TiSnS₃Se (Cm, No. 8) / r2SCAN+rVV10 / volume per atom 22.3 Å³/atom
NbCoPdSi₂ (I4̄m2, No. 119) / HSE06 hybrid DFT (remark: doubtful) / C44 71.26 GPa / isotropic Poisson ratio (VRH) 0.353 / polycrystalline longitudinal sound velocity 6.002 km/s / v_t (polycrystal) 2.860 km/s / Θ_D (elastic) 396.1 K
ordered PbZr₀.₅Ti₀.₅O₃ (Cm, No. 8), (010)-plane biaxial strain: -3% / r2SCAN meta-GGA / lowest q = 0 optical phonon frequency ν_opt (minus sign if imaginary) 24.87 cm⁻¹
1T-palladium diselenide / r2SCAN+rVV10 / density of states within about 0.2 eV of the Fermi energy 0.381 states/eV per atom / average Fermi velocity 5.342 10⁵ m/s
KVBr₆ (C2/m, No. 12) / PBEsol+DMFT / calculated VBM–CBM gap 0.00 eV
BaMgAsBr (P4/nmm, No. 129) / r2SCAN meta-GGA / calculated VBM–CBM gap 1.64 eV
SnSiGe2 (P3m1), +4.5% uniaxial strain along [1-100], other dimensions held / r2SCAN meta-GGA / energy relative to the unstrained structure 18.95 meV atom⁻¹ / uniaxial stress (tension positive) 5.170 GPa
SiC₂As₄ (Pn3̄m, No. 224) / r2SCAN meta-GGA / mass density 1.194 g/cm^3 / mean NN distance 1.860 Å / a-axis length 9.928 Å / mean first-shell distance at the As site 1.744 Å
LuTiGa (P4/nmm, No. 129) / HSE06 hybrid DFT (remark: without LO-TO splitting) / top zone-centre optical mode 264 cm⁻¹
Cu₂HfP₂ (P3̄m1, No. 164) / DFT-LDA (remark: without LO-TO splitting) / top zone-centre optical mode 373 cm⁻¹
Sn₆SiO₈ (F4̄3m, No. 216) / WC (remark: doubtful) / direction-averaged hole mass m_h (harmonic mean) 0.743 mₑ
HfNi6Al (P-6m2), on the lattice of HfNi6Sn / GGA-PBEsol (remark: doubtful: the average over energy may be far from the value at the Fermi level itself, and can even change the other way) / density of states within about 0.2 eV of the Fermi energy 0.991 states/eV per atom
GaSe (gallium monoselenide) (C2/m, No. 12) / HSE06+D3(BJ) / calculated lowest direct band-gap energy E_dir 2.318 eV; vs observed: GaSe (mixed γ-ε): smallest direct gap = 2.13 eV (single crystal, 1.5 K, at zone centre, mixed γ-ε stacking, exciton series fit)
SrCo₃AlGa (P6₃/mmc, No. 194) / r2SCAN meta-GGA / density of states within about 0.4 eV of the Fermi energy 0.537 states/eV per atom / spin polarization near the Fermi level -41.52 % / largest normal-mode wavenumber at the simulation cell's Brillouin-zone center 371.1 cm⁻¹ / largest single-site spin moment (m_max) 1.473 μB / formation energy referenced to the P6/mmm phases of SrCo₃Ga₂ and SrCo₃Al₂ 2.906 meV atom⁻¹
RbKLiAs (P2₁/m, No. 11) / GGA-PBEsol / lowest q = 0 optical phonon frequency ν_opt (minus sign if imaginary) 53.34 cm⁻¹
CuPtAl2 (Cmmm) / r2SCAN+SOC / heat of formation -0.63 eV/atom
ordered Cs₀.₅Rb₁.₅Se (P4̄m2, No. 115), cell parameters taken from CsRb₃S₂ / SevenNet-l3i5 (machine-learned potential) (remark: without LO-TO splitting) / top zone-centre optical mode 113 cm⁻¹
C₂GeSi₂ (R3̄m, No. 166) / GGA-PBEsol / heat of formation 0.86 eV/atom
RuGa₂ (Fddd, No. 70), (001)-plane biaxial strain: +2.25% / r2SCAN meta-GGA / maximum distance from Ga to its first-shell neighbors 2.865 Å / strain perpendicular to the (001) plane -1.374 %
B2 CoFe (Pm3̄m, No. 221), (110)-plane biaxial strain: -2.4% / MACE-MPA-0 (machine-learned potential) / volume per atom 11.3 Å³/atom; vs observed: unstrained CoFe (Pm-3m): volume = 11.66 Å³/atom (diffraction)
YAgTe₂ (P2/m, No. 10) / GGA-PBEsol / volume per atom 29.8 Å³/atom
ordered AlTlS₀.₅Se₁.₅ (P3m1, No. 156) / optPBE-vdW / lowest q = 0 optical phonon frequency ν_opt (minus sign if imaginary) 30.77 cm⁻¹
α-Si3N4 (P31c), +6.75% shear strain between [0001] and [11-20] / r2SCAN meta-GGA / lowest q = 0 optical phonon frequency ν_opt (minus sign if imaginary) 201.5 cm⁻¹ / average electronic part of the relative permittivity 4.040 / static refractive index n(0) averaged over directions 2.010; vs observed: unstrained Si3N4 (amorphous): electronic permittivity = 3.8; unstrained Si3N4 (α, P31c): refractive index = 2.1 (single crystal)
LuAlO3 (R3c) / HSE06+BSE / refractive index n at 589 nm with electron-hole interaction 2.053; vs observed: LuAlO3 (Pnma): refractive index = 1.94 (single crystal, at 365 nm, Ce-activated)
GeSe₂ (germanium(IV) selenide) (P6₃mc, No. 186) / HSE06 hybrid DFT (remark: doubtful) / calculated VBM–CBM gap 0.26 eV; vs observed: GeSe2 (amorphous): optical gap = 2.2 eV (optical absorption)
ordered Ba₀.₅Ca₀.₅ZnPb (P3̄m1, No. 164) / LAK / density of states within about 0.2 eV of the Fermi energy 0.145 states/eV per atom
AgHg₂GaS₄ (I4̄2m, No. 121), (001)-plane biaxial strain: +2% / r2SCAN meta-GGA / energy relative to the unstrained structure 2.736 meV atom⁻¹ / ⟨σ_∥⟩ (tension positive) 0.917 GPa
Cd3Zn2S4Se (R3m), -1.5% uniaxial strain along [11-20] / MACE-MPA-0 (machine-learned potential) / lowest q = 0 optical phonon frequency ν_opt (minus sign if imaginary) 23.69 cm⁻¹
ZrTiAg (I4mm, No. 107), -2% [100] uniaxial strain / r2SCAN meta-GGA / lattice constant c 11.93 Å / mass density 7.189 g/cm^3 / mean NN distance 2.871 Å / minimum distance from Ti to its nearest neighbors 2.829 Å / maximum distance from Ti to its first-shell neighbors 3.124 Å / mean transverse strain ε_trans 0.661 %
rutile tin(IV) oxide / r2SCAN meta-GGA / heat of formation -1.87 eV/atom; vs observed: formation enthalpy = -581 kJ/mol (tetragonal, 293 K)
In2GaAl3As4Sb2 (Cm) / MS2 (remark: doubtful: it includes the strain energy of another functional's geometry) / heat of formation -0.28 eV/atom
KTe (dipotassium ditelluride) (Pbam, No. 55), (001)-plane biaxial strain: -0.8% / DFT-LDA / volume per atom 31.7 Å³/atom; vs observed: unstrained KTe (P63/mmc): volume = 42.70 Å³/atom (diffraction)